Computed values

- RbNaHI (P4mm), -1% uniaxial strain along [001]: DFT (PBEsol) calculated electronic band gap 3.14 eV
- Ta2WCN2 (Pm), -1.2% biaxial strain in the (010) plane: DFT-LDA DOS near E_F (about ±0.2 eV) 0.141 states/eV per atom
- CuAgGeO3 (Pmm2): DFT (PBE) (remark: doubtful) DOS near E_F (about ±0.4 eV) 0.243 states/eV per atom, spin polarization near the Fermi level -18.55 %
- AlSi2TaO8 (I-4m2): SevenNet-l3i5 (machine-learned potential) enthalpy of formation -2.70 eV/atom
- NiRh4Al5 (P4/m): r2SCAN meta-GGA calculated electronic band gap 0.00 eV
- ReMoSe4 (P21/m): PBE+D3(BJ) Re-site bond length averaged over the 8 nearest neighbours 2.603 Å
- AlTaS2Se2 (Pm): r2SCAN+D3(BJ) Al-site bond length averaged over the 5 nearest neighbours 2.461 Å
- In4GaN3As2 (R3m): LAK volume per atom 20.1 Å3/atom
- Ti (Fm-3m), -0.8% uniaxial strain along [110]: spline MEAM (force field) volume per atom 17.8 Å3/atom; vs experimental value: unstrained Ti (P63/mmc): volume 17.66 Å³/atom (diffraction)
- CaIrO3-type Ga2O3 (Cmcm): DFT (PBE) (remark: doubtful: it includes the strain energy of another functional's geometry) enthalpy of formation -1.51 eV/atom; vs experimental value: Ga2O3 (C2/m): formation enthalpy -1080 kJ/mol, or -2.239 eV/atom (298 K)
- Zr3Ag (Pm-3m), -1.5% biaxial strain in the (001) plane: r2SCAN meta-GGA frequency of the lowest Γ-point optical mode (negative values denote imaginary frequencies) 99.09 cm-1
- Ge5Si (P-3m1): Tersoff (force field) (remark: without LO-TO splitting) highest Γ-point phonon frequency 427 cm-1
- RuPdGe2 (Pmn21), -1.5% biaxial strain in the (100) plane: r2SCAN meta-GGA energy difference ΔE with respect to the unstrained lattice 6.972 meV atom⁻¹, average in-plane stress (σ_xx + σ_yy)/2 (tensile > 0) -4.780 GPa
- Co4GaBi (P-6m2): DFT (PBE) lattice constant a 4.259 Å, cell parameter along the c axis 5.231 Å, density ρ 10.40 g/cm^3, average nearest-neighbor distance 2.417 Å
- YNbNiZn (Pm): r2SCAN meta-GGA DOS near E_F (about ±0.2 eV) 0.945 states/eV per atom, mean carrier speed at the Fermi energy 2.038 10⁵ m/s
- GeSSe (P3m1), +1% uniaxial strain along [1-100]: PBE+D3(BJ) lattice constant a 3.537 Å, cell parameter along the c axis 5.827 Å, density ρ 4.863 g/cm^3, average nearest-neighbor distance 2.479 Å, shortest Ge–neighbor distance in the first coordination shell 2.451 Å, first-shell Ge bond distance (max.) 2.546 Å; vs experimental value: unstrained GeSSe (α): density 4 g/cm³